Simulation summary

The (0 0 1) face of triclinic ZnVO₃ (space group No. 2) (5.0 Å slab) was studied in DFT-PBEsol, where its ionization energy equals 4.63 eV.
The (1 1 0) face of tetragonal Ga₂GeS (space group No. 122) (15.8 Å slab) was studied in OFR2, where its ionization energy equals 4.93 eV.
Within DFT-r2SCAN, the (1 0 0) face of orthorhombic strontium dioxide (SrO₂) (space group No. 63) (10.3 Å slab) is found to have an ionization energy of 4.25 eV.
Within DFT-PBEsol, the (0 0 1) face of orthorhombic caesium permanganate (space group No. 62) (7.9 Å slab) is found to have an ionization energy of 7.30 eV.
The (11-20) surface of Cd5SSeTe3 (space group R3m) (6.7 Å film) was studied in DFT-PBEsol, where its ionization energy equals 5.43 eV.
Within PBEsol+D3(BJ), the (0 1 0) face of orthorhombic MgHg₂Te₃ (space group No. 44) (20.6 Å slab) is found to have an ionization energy of 5.24 eV.
The (1 0 0) face of monoclinic ordered In₀.₄Ga₀.₂Al₀.₄As (space group No. 5) (4.6 Å slab) was studied in DFT-HSE06, where its ionization energy equals 4.97 eV.
The (001) surface of Li3Ba2NbN4 (space group C2/c) (4.8 Å film) was studied in optB88-vdW, where its ionization energy equals 2.71 eV.
The (1 1 0) face of anatase (titania) (6.7 Å slab) was studied in DFT (LDA), where its ionization energy equals 6.75 eV. In experiments on TiO2 (anatase, I41/amd), the ionisation energy is 7.3 eV (valence band maximum relative to vacuum).
The (0 1 0) face of orthorhombic Cd₂ZnSeTe₂ (space group No. 36) (3.8 Å slab) was studied in DFT-r2SCAN, where its ionization energy equals 5.68 eV.
The (100) surface of RbAgI2 (space group I-4m2) (9.0 Å film) was studied in TM, where its ionization energy equals 5.33 eV.
Within r²SCAN+D3(BJ)-ATM, the (0 1 0) face of monoclinic ordered Ga₀.₆Al₀.₄P₀.₂As₀.₈ (space group No. 8) (8.0 Å slab) is found to have an ionization energy of 5.46 eV.
The (11-20) face of trigonal ordered GaP₀.₅Sb₀.₅ (space group No. 156) (6.1 Å slab) was studied in r²SCAN+rVV10, where its ionization energy equals 5.30 eV.
Indium incorporated on the aluminum sublattice (In_Al) in a sheet of MgAl₂Se₄ (substituted fraction x = 1/8) was studied in HISS, where its ionization energy equals 5.89 eV.
The (0 1 0) face of monoclinic ordered GaP₀.₅As₀.₅ (space group No. 11) (5.9 Å slab) was studied in DFT-HSE06, where its ionization energy equals 5.24 eV.
Within r²SCAN+rVV10, a 2D slab of monoclinic ordered Hf₀.₆Zr₀.₄SSe (space group No. 8) (2-layer) is found to have an ionization energy of 6.12 eV.
Within DFT-HSE06, the (11-20) face of rhombohedral CsScS₂ (space group No. 160) (17.2 Å slab) is found to have an ionization energy of 4.26 eV.
Within r²SCAN+SOC, the (0 0 1) face of orthorhombic Ra₂PdO₃ (space group No. 71) (13.5 Å slab) is found to have an ionization energy of 2.03 eV.
The (1 1 1) face of ceria (cerium(IV) oxide) (9.3 Å slab) was studied in DFT-HSE06, where its ionization energy equals 7.22 eV. Measurements on CeO2 (Fm-3m) find an ionisation energy of 7.7 eV (film, (111) face, photoelectron spectroscopy).
Within DFT-HSE06, a (11-20)-oriented film of KYbS₂ (ca. 8 Å thick, outermost potassium exchanged for cesium) (remark: 4f levels left out) is found to have an ionization energy of 4.75 eV.
The (010) surface of Cs2Cd2SnTe4 (space group C2/m) (4.6 Å film) was studied in DFT-r2SCAN, where its ionization energy equals 4.34 eV.
Within vdW-DF2, the (100) surface of K2CdSnS4 (space group I-4) (10.9 Å film) is found to have an ionization energy of 6.00 eV.
The (1 0 0) face of monoclinic IrSiTe (space group No. 14) (5.8 Å slab) was studied in DFT-r2SCAN, where its ionization energy equals 5.46 eV.
Within DFT-PBEsol, the (11-20) face of rhombohedral KNCO (space group No. 160) (8.3 Å slab) is found to have an ionization energy of 5.70 eV.
The (1 0 0) face of tetragonal LaZnPO (space group No. 129) (10.0 Å slab) was studied in N12-SX, where its ionization energy equals 4.06 eV.
A sheet of GeRhTe3 (space group R-3) (3 layers) was studied in r²SCAN+D3(BJ), where its ionization energy equals 5.05 eV.
Within DFT-PBEsol, the (1 1 0) face of chalcopyrite lithium aluminum ditelluride (15.7 Å slab) is found to have an ionization energy of 5.72 eV.
Within rev-vdW-DF2, a sheet of PtSSe (space group P-3m1) (2 layers) (remark: doubtful) is found to have an ionization energy of 6.05 eV.
Within DFT (LDA), a 2D slab of monoclinic PtSn₂Nb₂S₁₀ (space group No. 8) (number of layers: 1) is found to have an ionization energy of 5.96 eV.
Within DFT-r2SCAN, the (0 1 0) face of triclinic ordered In₀.₅Al₀.₅Se (space group No. 2) (20.2 Å slab) is found to have an ionization energy of 5.23 eV.
The (100) surface of CaBiO2I (space group I4mm) (6.0 Å film) was studied in TASK, where its ionization energy equals 4.05 eV.
The (1 1 0) face of triclinic SrPS₄ (space group No. 2) (10.8 Å slab) was studied in DFT-HSE06, where its ionization energy equals 6.66 eV.